Ga$_4$AlInN$_6$ in Cmmm, +0.8% [001] uniaxial strain | DFT-HSE06 | calculated band gap: 1.39 eV
NbMoS$_4$ in R3m, P = 4.5 GPa | GFN1-xTB (tight binding) (remark: doubtful: the average over energy may be far from the value at the Fermi level itself, and can even change the other way) | density of states within about 0.2 eV of the Fermi level: 0.707 states/eV per atom
Ca2PtRhSi2 in P21/m, +1.5% biaxial strain in the (001) plane | r2SCAN-L | density of states within about 0.4 eV of the Fermi level: 0.573 states/eV per atom
Cu$_2$ZnSnO$_4$ in P1 | DFT-PBEsol | volume: 12.5 Å³/atom
C$_8$H$_{18}$N$_2$Te$_4$ in C2/m, P = 0.5 GPa | DD-RSH-CAM | calculated band gap: 1.79 eV
MoCu in Pmma | DFT-r2SCAN | density of states within about 0.2 eV of the Fermi level: 0.683 states/eV per atom | mean Fermi velocity: 3.952 10⁵ m/s
B20 RuGe in P2$_1$3, +1.5% [001] uniaxial strain, lateral dimensions fixed | DFT (LDA) | energy relative to the unstrained cell: 2.569 meV/atom | uniaxial stress, positive in tension: 3.930 GPa
Ni2AuCuSn4 in P-3m1 | HSE12s | density of states within about 0.4 eV of the Fermi level: 0.294 states/eV per atom
Cd$_3$PCl$_3$ in Pm | DFT-PBEsol | electron effective mass: 0.22 m_e
Ni$_2$AgCu$_5$ in Pmm2, -3% [100] uniaxial strain | DFT-HSE06 | volume: 12.2 Å³/atom
C10H8Br2Cl2Sb2Pt in P-1 | r2SCAN+D3(BJ) | volume: 14.5 Å³/atom
C$_7$H$_{12}$Cl$_6$N$_6$O$_6$ in C2, P = 3 GPa | r2SCAN+D4 | volume: 10.3 Å³/atom [experiment: C7H12Cl6N6O6 (C2) at ambient pressure: volume 12.30 Å³/atom (295 K, diffraction)]
ordered Mg$_{0.6}$Zn$_{0.4}$Te in Cm | DFT-HSE06 | calculated smallest direct gap: 2.797 eV
Nd$_2$MnIr$_4$As$_3$ in P$\bar{4}$m2 | SevenNet-l3i5 (machine-learned potential) (remark: doubtful: it relaxed to a cell whose proportions differ from the given one's by over 8%) | bulk modulus: 135 GPa
NbRh2 in Fd-3m, on the lattice of NbCo2 | DFT-r2SCAN | density of states within about 0.2 eV of the Fermi level: 1.087 states/eV per atom | shear modulus (Hill average): 220.5 GPa | Young's modulus (Hill average): 592.3 GPa | elastic constant C11: 849.0 GPa | elastic constant C12: 520.0 GPa | elastic constant C44: 268.3 GPa
C$_8$H$_6$N$_2$O$_2$S$_4$ in P$\bar{1}$, P = 1.5 GPa | r2SCAN+D3(BJ) | hole mass (harmonic mean over directions): 0.621 m_e
Pb$_3$SrTa$_2$S$_9$ in P$\bar{3}$m1 | DFT-r2SCAN | formation energy: -0.93 eV/atom
ordered Ta$_{0.2}$Nb$_{0.8}$ in C2/m | MACE-MPA-0 (machine-learned potential) | shear modulus (Hill average): 25.42 GPa | Young's modulus (Hill average): 72.66 GPa | Poisson's ratio (Hill average): 0.429 | longitudinal speed of sound in a polycrystal: 4.526 km/s | transverse speed of sound in a polycrystal: 1.592 km/s | elastic Debye temperature: 204.4 K [experiment: Ta0.2Nb0.8 (alloy, Im-3m): Debye temperature 257 K (calorimetric, low-temperature specific heat)]
Be$_4$ZnTe$_5$ in I$\bar{4}$m2 | mBJ | onset of strong absorption (10 per μm): 3.843 eV | reflectance at 589 nm: 22.01 % | refractive index at 589 nm: 2.767 | extinction coefficient at 589 nm: 0.000 | refractive index at 193 nm: 1.728 | extinction coefficient at 193 nm: 2.977
SnAl$_2$O$_4$ in Cmcm | DD-r2SCANH | calculated smallest direct gap: 3.192 eV
MoWSb3 in Cm | SOGGA11 | volume: 21.5 Å³/atom
Fe7Ni in Cmmm, +3.6% biaxial strain in the (001) plane | WC | magnetic moment: 2.03 μB/atom
Ag$_{13}$In$_3$ in Amm2, +2% [100] uniaxial strain, lateral dimensions fixed | HISS | density of states within about 0.4 eV of the Fermi level: 0.246 states/eV per atom
Ca$_2$Ga$_2$O$_5$ in Ima2, (001)-plane biaxial strain: +1% | DFT-PBEsol | energy relative to the unstrained cell: 1.874 meV/atom | mean in-plane stress, positive in tension: 2.713 GPa
CoAu$_2$Ni$_3$Si$_6$ in P4mm | vdW-DF2 | calculated band gap: 0.00 eV
NbW$_4$Cr$_5$ in P4/mmm | DFT-PBEsol | lowest optical phonon at the zone centre (negative if imaginary): 55.63 cm⁻¹
GaAl3N2P2 in P3m1, -1.5% biaxial strain in the (11-20) plane | DFT-PBEsol | volume: 15.0 Å³/atom
α-nitrogen (N), input structure: Pa-3 | HSE06+D3 | calculated smallest direct gap: 9.607 eV | energy relative to the R-3c structure: -1.50 meV/atom [experiment: N2 (Pa-3): optical gap 8.5 eV (film, 6 K, VUV absorption)]
W$_3$VSe$_8$ in P$\bar{6}$m2, (10$\bar{1}$0)-plane biaxial strain: -1.6% | r2SCAN+D3(BJ) | magnetic moment: 0.08 μB/atom
Mg5Pd4Fe in P4/mmm | rMGGAC (remark: doubtful) | density of states within about 0.2 eV of the Fermi level: 0.369 states/eV per atom
Cd5Zn2Se2Te5 in R3m | SevenNet-l3i5+D3(BJ) (machine-learned potential) | formation energy: -0.40 eV/atom
VWMn$_4$ in P$\bar{3}$m1 | DFT-r2SCAN | density: 10.62 g/cm³ | mean distance to the nearest neighbour: 2.404 Å | lattice constant a: 4.652 Å | lattice constant c: 7.582 Å | mean distance from the V site to its 16 nearest neighbours: 2.739 Å